Calculated properties

chalcopyrite cadmium tin arsenide (No. 122) by r2SCAN0 => bulk modulus B0 61 GPa
CsIO3 (cesium iodate) (No. 160) by revPBE => ΔEf -0.81 eV per atom [expt.: CsIO3 (phase not stated): formation enthalpy = -526.3 kJ/mol, or -1.091 eV/atom (298 K)]
Bi6Cu3S10I (No. 62) by optB86b-vdW => ΔEf -0.37 eV per atom
PrLuSe3 (No. 63) by PBE0 => volume 26.4 Å3/atom [expt.: volume = 25.67 Å³/atom (193 K, diffraction)]
vacancy-ordered double perovskite cesium tellurium bromide, on the r2SCAN+rVV10 structure by DD-r2SCANH with spin-orbit coupling => calculated energy gap 3.18 eV [expt.: optical gap = 2.68 eV (powder, UV-visible absorption)]
half-Heusler hafnium nickel tin by r2SCANh => elastic modulus C33 273 GPa, elastic modulus C44 84.6 GPa, elastic modulus C66 84.6 GPa
zinc blende copper(I) fluoride by HSEsol => calculated smallest direct band-gap energy Eg,dir 0.28 eV
ottemannite Sn2S3 (Pnma) by HSEsol => ΔEf -0.46 eV per atom [expt.: formation enthalpy = -63 kcal/mol (298 K)]
Sr2AlNbO6 (strontium aluminum niobate) (No. 225) by DFT-r2SCAN => electronic contribution to the dielectric constant 4.22
Co3Al2Si3O12 garnet by r2SCANh => calculated energy gap 4.10 eV
Ge (germanium) by DFT-HSE06 => calculated energy gap 0.72 eV
CsCl-type thallium(I) bromide (No. 221), on the r2SCAN+rVV10 structure by LC-ωPBE => calculated energy gap 6.65 eV [expt.: band gap = 2.68 eV (cubic, 298 K)]